## Ni2Pt2Fe3Mn (#47)
r²SCAN+rVV10 results
mean atomic volume: 12.8 Å³/atom

## GeS (germanium(II) sulfide), two-dimensional (2D) nanosheet
GGA-PBE results
ionization energy: 5.05 eV

## alpha-quartz silicon(IV) oxide (#154)
WC results
mean atomic volume: 12.9 Å³/atom
measured: volume = 12.56 Å³/atom (diffraction)

## FeCo (#65), [001] axis strained uniaxially by +1.5%
GGA-PBEsol results
a-axis lattice constant: 2.762 Å
lattice constant b: 4.001 Å
unit-cell edge length c: 4.016 Å
mass per unit volume: 8.588 g cm⁻³
mean nearest-neighbor separation: 2.431 Å
minimum first-shell distance around Fe: 2.431 Å
measured: unstrained FeCo (phase not stated): density = 8031 kg/m³, or 8.031 g/cm³

## ordered ZnS0.5Se0.5 (#156), under biaxial strain of +1% in the (0001) plane
GGA-PBE results
out-of-plane strain normal to (0001): -0.580 %

## LaAsO3 (P21/m)
GGA-PBE results
mean atomic volume: 14.5 Å³/atom

## AlTi2N3 (#12)
r²SCAN results
mean atomic volume: 9.2 Å³/atom

## NbSe2 (niobium(IV) selenide), two-dimensional (2D) nanosheet, biaxially strained in plane by +2.4%
r²SCAN results
frequency of the lowest Γ-point optical mode (negative values denote imaginary frequencies): 120.6 cm⁻¹